DFT results

We ran PBEsol on NiPt in Pm-3m (at 1.5 GPa) and found that its mean density of states in a window of roughly ±0.2 eV centred on EF is 1.663 states/eV per atom, its mean magnitude of the group velocity on the Fermi surface is 3.195 10⁵ m/s, its elastic modulus C11 is 212.3 GPa, its elastic modulus C12 is 288.5 GPa and its elastic modulus C44 is 160.5 GPa. We ran AM05 on C3HfN3Ti5 in Cm (+3.6% isotropic strain within the (100) plane) and found that its mean density of states in a window of roughly ±0.4 eV centred on EF is 0.327 states/eV per atom. We ran PBE0 on Al3P2Sb in P3m1 and found that its calculated smallest direct gap is 2.024 eV. When HfS4Sn in Pc is calculated with PBEsol, the calculated smallest direct gap is 0.693 eV. When Ge2Li3 in P4/mbm is calculated with PET-OMat-S (machine-learned potential), the heat of formation is -0.3 eV atom⁻¹. When CHfSeZr in R3m (biaxially strained by +2.4% in the (0001) plane, cell otherwise fixed) is calculated with SevenNet-0 (machine-learned potential), the total energy per atom referenced to zero strain is 17.42 meV per atom and the avg. in-plane stress (+ = tension) is 6.761 GPa. Experiment gives La2O3 (P-3m1) a highest zone-centre phonon of 408 cm⁻¹ (single crystal, Raman spectroscopy). When lanthana in P6/mmm (P321 starting geometry) is calculated with PBEsol (remark: without LO-TO splitting), the top zone-centre optical mode is 567 cm⁻¹. When a sheet of TiZr2S6 (+2.4% uniaxial strain in its plane, at right angles to a shortest lattice vector, other dimensions held) is calculated with PBEsol, the IP is 6.2 eV. When N2PbSi in P3m1 is calculated with MACE-MPA-0+D3(BJ) (machine-learned potential), the heat of formation is -0.3 eV atom⁻¹. When BiGeSb3Te7 in P3m1 (+1% isotropic strain within the (0001) plane) is calculated with HSE06@PBE (remark: doubtful: the step to a band edge, which was taken from another method's bands, may not hold here), the calculated smallest direct gap is 0.302 eV. Experiment gives VO2 (α) a formation enthalpy of -714.1 kJ/mol (298 K). We ran PBEsol on CaCl2-type vanadium dioxide and found that its heat of formation is -2.5 eV atom⁻¹. As measured, unstrained Al (Fm-3m) has a = 4.05 Å (99.5% purity). As measured, unstrained Al (cubic, Fm-3m) has a density of 2.7 g/cm³ (293 K). We ran PBEsol on aluminum (uniaxially strained by +1% along [111]) and found that its a is 4.019 Å, its density is 2.761 g/cm^3, its average distance from each atom to its closest neighbor is 2.829 Å, its d_min(Al–first shell) is 2.829 Å, its longest Al bond length in the first coordination shell is 2.855 Å and its mean strain normal to the load axis is -0.335 %. We ran PBE+D3(BJ) on ordered NbMoSe2.5Te1.5 in Pm and found that its a is 5.944 Å, its b lattice parameter is 3.422 Å, its cell parameter along the c axis is 13.02 Å, its density is 7.242 g/cm^3, its average distance from each atom to its closest neighbor is 2.607 Å and its cell angle beta (conventional cell) is 90.23 deg. When RuIrGeSi in P4mm (+1% biaxial strain in the (001) plane, other dimensions held) is calculated with SevenNet-l3i5 (machine-learned potential), the total energy per atom referenced to zero strain is 4.297 meV per atom and the avg. in-plane stress (+ = tension) is 4.892 GPa. We ran PBE+D3(BJ) on 1T-platinum ditelluride (-1% isotropic strain within the (10-10) plane) and found that its minimum optical phonon frequency ω_min at the Γ point (imaginary modes negative) is 104.2 cm⁻¹. We ran LDA on Pb2SrIrO6 in Fm-3m (at 12 GPa) and found that its mean density of states in a window of roughly ±0.2 eV centred on EF is 0.517 states/eV per atom.